First-principles data

hexagonal Mo2VTaSe8 [No. 187] by PBE+D3(BJ) => formation energy -0.7 eV atom⁻¹
PbSrHf2O6 [I-42m] by MACE-MPA-0 (machine-learned potential) (remark: without LO-TO splitting) => highest optical phonon frequency at Γ 766 cm⁻¹
NaNbO3 [R3m] by PW91 => volume per atom 13 Å^3/atom; vs lab value: NaNbO3 (Pbcm): volume 11.89 Å³/atom (diffraction)
tetragonal NaTlI2 [No. 123] by WC => directionally averaged hole effective mass (harmonic mean) 0.571 m₀
BiSbTe3 [R-3m] by PBE+D3(BJ) => volume per atom 33 Å^3/atom
cubic Ag4Br3Cl [No. 221], on the lattice of Na4Br3Cl by HSEsol => calculated minimum vertical band gap 3.433 eV
monoclinic Zn3Mg3S4Se2 [No. 8] by WC (remark: doubtful: it relaxed to a cell whose proportions differ from the given one's by over 8%) => formation energy -1.1 eV atom⁻¹
SnGeO4 [P-421m] by r2SCAN => volume per atom 11 Å^3/atom
monoclinic Ge3Si3N8 [No. 6] by PBEsol => directionally averaged hole effective mass (harmonic mean) 1.290 m₀
cubic holmium phosphide [No. 225] by LDA (remark: not the ground state; doubtful: the cells may be in different spin or electronic states, so their differences needn't come from the stated change) => DOS within ~0.2 eV of EF 2.950 states/eV per atom, Fermi-surface average of vF 0.805 10⁵ m/s, electron spin polarization in an energy window around EF -95.85 %, largest local spin magnetic moment μ_spin 3.926 μ_B; vs lab value: ordered moment 8.8 μB (NaCl type, for Ho, low temperature, neutron diffraction)
tetragonal ZnPb2Cl6 [No. 139] by PET-OMAD-S (machine-learned potential) (remark: without LO-TO splitting) => highest optical phonon frequency at Γ 293 cm⁻¹
trigonal Mg6SSe5 [No. 156] by LAK (remark: doubtful: it includes the strain energy of another functional's geometry) => formation energy -1.5 eV atom⁻¹
monoclinic Ge4SSe3 [No. 6] by r2SCAN+rVV10 => formation energy -0.2 eV atom⁻¹
YScB2N4 [P4/mmm] by PBEsol => DOS within ~0.2 eV of EF 0.251 states/eV per atom
tetragonal iron orthotitanate [No. 141] by r2SCAN => magnetic moment per atom 0.0 μB per atom; vs lab value: Fe2TiO4 (spinel, Fd-3m): saturation moment per atom 0.0514 μB
orthorhombic lithium aluminum telluride [No. 38] by PBE+D3(BJ) => formation energy -0.5 eV atom⁻¹
tetragonal vanadium dioxide [No. 136], on the lattice of SnO2 by MACE-MPA-0 (machine-learned potential) => lowest ω_opt(Γ) (< 0 if imaginary) -261.9 cm⁻¹
GeSi3 [R3m], +2.4% uniaxial strain along [0001], other dimensions held by PBEsol => directionally averaged hole effective mass (harmonic mean) 0.193 m₀, strain energy Es 6.453 meV/atom, uniaxial tensile stress (negative in compression) 4.175 GPa
Zr2TiPtSi4 [Pm] by PBE => volume per atom 17 Å^3/atom
orthorhombic NiPtGeSi [No. 31] by PBEsol => DOS within ~0.2 eV of EF 0.282 states/eV per atom
PtNi3GeSi3 [Pm], +1.5% biaxial strain in the (001) plane by PET-OMat-S (machine-learned potential) => volume per atom 14 Å^3/atom
rhombohedral NiPt3Ti4Ge4 [No. 160] by SCAN => volume per atom 17 Å^3/atom
trigonal MoHf2N3 [No. 164] by PET-MAD-S 1.6 (machine-learned potential) => lowest ω_opt(Γ) (< 0 if imaginary) 96.94 cm⁻¹
orthorhombic IrMnGe [No. 62] by PBE => formation energy -0.2 eV atom⁻¹
trigonal Ga2BAs3 [No. 156], +1.2% biaxial strain in the (10-10) plane by PBE+D3 => volume per atom 21 Å^3/atom
ScSbSeTe2, two-dimensional (2D) nanosheet, +4% biaxial strain in its plane by LDA => calculated bandgap 1.0 eV
orthorhombic zirconium germanate [No. 47] by PBEsol (remark: doubtful: it includes the strain energy of another functional's geometry) => formation energy -2.5 eV atom⁻¹
calcite-type gallium borate [No. 167], +1.5% biaxial strain in the (0001) plane by PET-OMat-S (machine-learned potential) => strain energy Es 6.301 meV/atom, average in-plane normal stress (+ tensile, − compressive) 7.164 GPa
B4 magnesium sulfide, +0.8% biaxial strain in the (0001) plane by PBEsol => lowest ω_opt(Γ) (< 0 if imaginary) 88.16 cm⁻¹, average high-frequency dielectric constant 4.117, zero-frequency electronic refractive index (directional average) 2.029, double refraction (ne − no) 0.029; vs lab value: unstrained MgS (B1, Fm-3m): refractive index 2.271 (at 589 nm); unstrained MgS (rock-salt, Fm-3m): electronic permittivity 5.11
tetragonal HfSnO4 [No. 113], +3% uniaxial strain along [110] by r2SCAN+rVV10 => directionally averaged hole effective mass (harmonic mean) 1.728 m₀
cubic GeSiO4 [No. 216] by PBE => volume per atom 19 Å^3/atom
CsKO [F-43m] by LDA (remark: without LO-TO splitting) => highest optical phonon frequency at Γ 193 cm⁻¹